DFT results

[GAM] Sc₂TiZn₃ (P4/mmm, tetragonal), (110)-oriented surface, 6.9-Å-thick slab: theoretical band gap = 0.00 eV
[HSE] MoN₄Ta₃ (P2/m, monoclinic), (110)-oriented surface, 12.5-Å-thick slab: theoretical band gap = 0.00 eV
[GGA-PBEsol] NiZnAs (P4/nmm): theoretical band gap = 0.00 eV
[B1WC] Al₄As₈Ga₃In (C2, monoclinic): theoretical band gap = 1.63 eV
[HSE] Au₂CuSc₃ (P4/mmm, tetragonal), (101)-oriented surface, 9.4-Å-thick slab: theoretical band gap = 0.00 eV
[HSE06@PBE] ordered GaP₀.₆As₀.₄ (C2, monoclinic): theoretical band gap = 2.09 eV; vs observed: GaP0.6As0.4 (alloy, F-43m): band gap = 2.1 eV (300 K)
[HSE] GdNbO4 (C2/c) (remark: doubtful: the k-points may have missed a band edge, or a crossing of bands): theoretical band gap = 5.16 eV; vs observed: optical gap = 4.93 eV (from a fit that allows for excitons, at an unstated temperature, by diffuse reflectance, on a powder)
[HSE06+D3(BJ)] Ti3S2SeTe3 (R3): theoretical band gap = 0.00 eV
[HSE] Ni₅Pt₂ (C2/m, monoclinic), (001)-oriented surface, 11.3-Å-thick slab: theoretical band gap = 0.00 eV
[HSEsol] Ag₂I₄Te (I4/m, tetragonal), (100)-oriented surface, 12.0-Å-thick slab: theoretical band gap = 1.87 eV
[HSE] Ag2PdF4, (010) film, about 9 Å thick (on the ordered crystal's own axes), with Br for the outermost F: theoretical band gap = 2.72 eV
[HSE] CoTa (Cmcm, orthorhombic): theoretical band gap = 0.00 eV
[GGA-PBEsol] CTa2, (11-20) film, about 8 Å thick, with Nb for the outermost Ta: theoretical band gap = 0.00 eV
[r2SCAN+SOC] CaHgO2 (R-3m), (11-20) surface, 3.6 Å film: theoretical band gap = 3.52 eV
[r²SCAN] PtTa₅ (C2/m, monoclinic), (100)-oriented surface, 4.8-Å-thick slab: theoretical band gap = 0.00 eV
[HSE] TaCrAlC (P63mc), (10-10) surface, 5.1 Å film: theoretical band gap = 0.00 eV